Computed values

## GaAlSb₂ (P2₁/m)
r²SCAN-L results
hole mass (harmonic mean over directions): 0.214 m_e

## Li₆YLuAs₄ (C2/m), +3% biaxial strain in the (100) plane
HSE06 hybrid DFT results
longest distance from As to its first shell of neighbours: 3.055 Å
strain normal to the (100) plane: -1.002 %

## CsLiAg₂Te₂ (P3̄m1)
GGA-PBEsol results
remark: doubtful
mean electronic relative permittivity: 8.842
long-wavelength refractive index (mean over directions): 2.974

## Nb₂O₅ (niobium(V) oxide) (Pmmn)
HSE06+D3(BJ) results
remark: without LO-TO splitting
highest zone-center phonon frequency: 1014 cm-1
measured: Nb2O5 (H, P2/m): highest zone-centre phonon 995 cm⁻¹ (298 K)

## ε-dititanium nitride
r2SCAN meta-GGA results
density of states within about 0.2 eV of the Fermi level: 0.460 states/eV per atom
shear modulus (Hill average): 120.7 GPa
Young's modulus (Hill average): 305.1 GPa
elastic constant C11: 307.3 GPa
elastic constant C12: 214.4 GPa
elastic constant C13: 108.9 GPa

## CuGaSeTe (I2₁2₁2₁), +1.6% biaxial strain in the (100) plane
vdW-DF3-opt2 results
volume: 25.0 Å³/atom

## Zn₄S₂SeTe (Pm), +1.6% uniaxial strain along [100]
PET-MAD-S 1.6+D3(BJ) (machine-learned potential) results
volume: 22.3 Å³/atom

## Ba₂SrS₃ (Immm)
PET-MAD-S 1.6 (machine-learned potential) results
remark: without LO-TO splitting
highest zone-center phonon frequency: 213 cm-1

## Ta₂MoCo (P4/mmm)
r2SCAN meta-GGA results
density of states within about 0.2 eV of the Fermi level: 0.727 states/eV per atom
mean Fermi velocity: 3.502 10⁵ m/s

## Ga₃BP₄ (R3m)
r2SCAN meta-GGA results
remark: doubtful
static dielectric constant: 11.1

## PtAg₅ (Cmmm)
GGA-PBEsol results
remark: without LO-TO splitting
highest zone-center phonon frequency: 184 cm-1

## Cu2CdSiS4 (Pmn21), at 2.5 GPa
GGA-PBEsol results
volume: 18.1 Å³/atom
measured: Cu2CdSiS4 (Pmn21) at ambient pressure: volume 19.24 Å³/atom (diffraction)

## Mg2Hg4Se5Te (P3m1)
GGA-PBEsol results
bulk modulus: 47 GPa

## In₃Sb₂ (P3̄m1)
SCAN results
formation energy: -0.04 eV/atom

## BaCa₂Br₆ (P3̄1m), +1.2% uniaxial strain along [0001]
r2SCAN meta-GGA results
lowest optical phonon at the zone centre (negative if imaginary): 26.44 cm⁻¹

## Nb₃Zn₂In (P4/mmm), on the lattice of Hf3Zn2In
r2SCAN meta-GGA results
mean distance to the nearest neighbour: 2.901 Å
mean distance from the Nb site to its 12 nearest neighbours: 2.994 Å

## Cu₃AgIn (Cm), at 20 GPa
vdW-DF3-opt1 results
volume: 12.8 Å³/atom

## TePBr (P3m1)
rev-vdW-DF2 results
mean electron effective mass: 0.24 m_e

## NaFeS₂ (C2/m)
r2SCAN meta-GGA results
remark: not the ground state; doubtful
volume: 19.1 Å³/atom
measured: NaFeS2 (I222): volume 22.84 Å³/atom (diffraction)

## CdFe2SiP (I4mm)
DFT-LDA results
remark: doubtful: the average over energy may be far from the value at the Fermi level itself, and can even change the other way
density of states within about 0.2 eV of the Fermi level: 0.812 states/eV per atom

## LiLaRhSb (F4̄3m)
GGA-PBEsol results
remark: doubtful
static dielectric constant: 38.3

## hexagonal close-packed aluminum, +3.6% shear strain between [1-100] and [0001]
DFT-LDA results
remark: doubtful
energy relative to the unstrained cell: 1.815 meV/atom

## Sr₂AgAuO₄ (C2/m), -0.5% biaxial strain in the (100) plane
DD-RSH-CAM results
computed band gap: 2.16 eV

## Zr₂MoAu (P4/mmm)
GGA-PBEsol results
elastic Debye temperature: 247.0 K